Simulation summary

Formula  Symmetry  System  experiment  Functional  Cell volume per atom [A^3/atom]
ordered Hg0.75Cd0.25S  I-42m  -  -  r2SCAN+rVV10  25.4
Ag2 Ga1 Se4 Tl1  I-4  -  -  HSE06+D3  25.9
cubic SrFeO3  -  -  -  HSE06  11.3
Ba1 Bi2 Mo4 O16  C2/c  -  -  r2SCAN+rVV10  14.1
La3Co2Ga3  Cmcm  -  -  r²SCAN  21.8
ZrSiTe  P4/nmm  -  volume 21.66 Å³/atom (295 K, diffraction)  r2SCAN+rVV10  22.4
Ta3Al2Si4  C2  -  -  r²SCAN  15.0
B6 Mo2 V3  Cmmm  spin-paired calculation  -  r²SCAN  9.1
Ir1 O1 Y3  Cmcm  -  -  r²SCAN  20.3
Ba1 S3 Te1  Pnma  -  -  r²SCAN  29.1
ZnSiAsP  Cc  -  -  r2SCAN+rVV10  20.0
Cs3Li2Cl5  Imm2  -  -  r2SCAN+rVV10  28.4
NiWO4  P2/c  -  volume 10.65 Å³/atom (diffraction)  HSE06  10.7
S2 Sn1 Ta1  P6_3/mmc  -  volume 20.49 Å³/atom (diffraction)  r²SCAN  21.0
Fe2 Ge2 Nd1  I4/mmm  -  -  r²SCAN  17.6
Ca3Sn  Pnma  -  -  r²SCAN  31.8
monoclinic Gd2MoO6  -  -  -  r2SCAN+U  13.2
B1 V2  I4/mcm  -  -  r²SCAN  10.4
Ag2 Be1 Se4 Sn1  I-4  -  -  r²SCAN  24.5
Al3 Tc1 Th2  P6_3/mmc  -  -  r²SCAN  20.6
Ca1 Fe2 O12 Si4  C2  -  -  r2SCAN+U  11.3
NaPd3H2  Cmmm  -  -  LDA  10.8
Mn1 Sn4  I4/mmm  spin-paired calculation  -  r2SCAN+rVV10  22.9
D023 MnPd3  I4/mmm  -  volume 14.83 Å³/atom (diffraction)  r²SCAN  14.9
Mg1 O3 V1  Pnma  -  Mg1 O3 V1 (Cmmm): volume 13.88 Å³/atom (diffraction)  r2SCAN+U  9.5
β-K2SO4  -  -  volume 15.50 Å³/atom (diffraction)  r²SCAN  15.3
MnP-type WP  Pnma  -  volume 14.39 Å³/atom (diffraction)  r²SCAN  14.5
Co1 Sc2  I4/mcm  -  volume 19.04 Å³/atom (diffraction)  PBEsol  17.9
CoPTe  Pbca  -  -  r²SCAN  16.8
Ge3 Se4  P2_12_12_1  -  -  r2SCAN+rVV10  25.9
B4 Mn2 Ti1  Immm  -  -  r²SCAN  8.5
tau7-Fe2Al3Si3  -  -  volume 13.52 Å³/atom (294 K, diffraction)  r²SCAN  13.0